DFT results

[r²SCAN's bands and phonons, by Fröhlich's formula] MgZn3Te4 (space group I-42m): Fröhlich coupling constant α of the more strongly coupled carrier (r2SCAN phonons) = 0.7
[HSEsol] Cs2HgSe2 (space group I4/mmm): atomic volume = 46 Å³ per atom; vs observed: Cs2HgSe2 (Pbam): volume 39.83 Å³/atom (100 K, diffraction)
[r²SCAN, at 300 K with vibrations] Zn3Cr3O8 (space group R-3m): mean atomic volume at T = 300 K (r²SCAN, lattice vibrations included) = 10.44 Å³ per atom
[r2SCAN] Sc2O (space group Fd-3m), (210) surface: E_surf = 1.5 J m-2